First-principles data

Task: estimate the DFT-HSE06 result for tetragonal GaAl4As2Sb3 [#119].
Answer: calculated band gap Eg 1.58 eV

Task: estimate the PET-OMAD-S (machine-learned potential) result for monoclinic PbSn5S6 [#12].
Answer: bulk modulus B 60 GPa

Q: What does v2-sregTM give for trigonal HgPbS [#156]?
A: The absorption edge at α = 10 μm⁻¹ is 1.335 eV, the optical reflectivity at a wavelength of 589 nm is 46.82 %, the real refractive index (589 nm) is 4.483, the extinction coefficient at 589 nm is 1.913, the real refractive index (193 nm) is 0.712 and the extinction coefficient at 193 nm is 1.622.

Q: What does vdW-DF-C09 give for monoclinic Ir2BiAsS2 [#4]?
A: The hole effective mass (harmonic mean over directions) is 0.451 mₑ.

Q: What does DFT-PBEsol give for bixbyite indium(III) oxide [#206] (+0.75% biaxial strain in the (111) plane)?
A: The volume is 13.2 Å³ per atom.
In experiments on unstrained In2O3 (Ia-3), the volume is 12.94 Å³/atom (diffraction).

Task: estimate the DFT-HSE06 result for trigonal B4NP2Sb [#156] (remark: doubtful: it includes the strain energy of another functional's geometry).
Answer: formation energy 0.15 eV per atom

Q: What does DFT (LDA) give for tetragonal SiS2 (silicon disulfide) [#140]?
A: The volume is 23.9 Å³ per atom.
As measured, SiS2 (I-42d) has a volume of 21.34 Å³/atom (diffraction).

Q: What does DFT-r2SCAN give for cubic VMnFeIn [#216] (remark: doubtful)?
A: The volume is 15.4 Å³ per atom.

Task: estimate the MACE-MPA-0 (machine-learned potential) result for orthorhombic Re5Ga [#65] (remark: without LO-TO splitting).
Answer: highest-frequency Γ mode without LO–TO splitting 176 cm⁻¹

Q: What does SevenNet-0 (machine-learned potential) give for orthorhombic MgZr3Ir2NiGa2 [#38]?
A: The bulk modulus B is 120 GPa.

Task: estimate the HSE06+D3(BJ) result for monoclinic PS [#12] (on the lattice of AsS).
Answer: calculated minimum vertical band gap 0.524 eV

Q: What does DFT-r2SCAN give for orthorhombic PbAg2GeO4 [#23] (at 8 GPa)?
A: The calculated band gap Eg is 0.98 eV.